Benchmark for Na4Cd2Si3O10 (C2/c)

Volume. Calculations give 13.22 Å³/atom with r²SCAN. In the lab it is 12.69 Å³/atom (diffraction) and 13.24 Å³/atom (diffraction).

Density. Calculations give 3.71 g/cm³ with r²SCAN. Measurements give 3.71 g/cm³ (X-ray diffraction).